Formula	Symmetry	measured	Method	Volume per atom [Å³/atom]
Ca₅Sb₂Te₂	Cmce	-	r2SCAN+rVV10	31
Tm₂(CN₂)₃	C2/m	-	r2SCAN	12
Nb3GaN	Cmcm	-	r2SCAN	15
Sc₄GeN₃	P6₃/mmc	-	r2SCAN	13
P₄S₄	P2₁/c	P4S4 (C2/c): volume 23.57 Å³/atom (diffraction)	r2SCAN+rVV10	23
Y₂Pd₄Zn₃	Cmce	-	r2SCAN	18
UAu₂	P6/mmm	volume 20.31 Å³/atom (diffraction)	r2SCAN	21
Rb₂Ag₂HfS₄	C222	-	r2SCAN+rVV10	27
ordered Sc₀.₂₅Al₀.₇₅N	Pm	-	r2SCAN+rVV10	11
La₄PS₃	I4/mmm	-	r2SCAN+rVV10	26
CuAlSeS	I2₁2₁2₁	-	r2SCAN	20
Ba₃Ta₂O₈	R3̄m	-	r2SCAN	17
FeCo₃B₄	Pm	-	r2SCAN	8
Sc₂OsRh	Fm3̄m	-	r2SCAN	16
Mn₂FeTaO₆	R3	-	r2SCAN+U	11
HgGa₂S₂	R3̄m	-	rev-vdW-DF2	25
Bi7Ga16NbS32	I4	-	r2SCANh	25
MnV₂O₅	Cmcm	-	r2SCAN+rVV10	11
ordered Mg₀.₄₃₇₅Hg₀.₀₆₂₅Cd₀.₅Te₀.₂₅Se₀.₇₅	P1	-	HSEsol	29
MgZn3Te4	I-42m	-	HSEsol	29
HgBeSe2	I-42d	-	r2SCAN+rVV10	22
Hg	P6/mmm	Hg (P21/c): volume 45.13 Å³/atom (diffraction)	r2SCAN	27
CaYBiSe₄	P2/m	-	r2SCAN+rVV10	28
YCr(BO₃)₂	R3̄	-	r2SCAN	10
TiTa₂Nb₂	I4/mmm	-	PBEsol	17
Fe₃NiSi	R3m	-	r2SCAN	11
Nd₂IrCu	P2₁/m	-	r2SCAN	23
pyrochlore Sm₂Sn₂O₇	-	-	r2SCAN	13
Ca₃MgPt₈	R3m	-	r2SCAN	18
Sc₂InTe₄	Cmcm	-	r2SCAN	30
SrLa4Si3O13	P63	-	r2SCAN	14
La₃Ni₂Cu₃	Cmcm	-	BEEF-vdW	22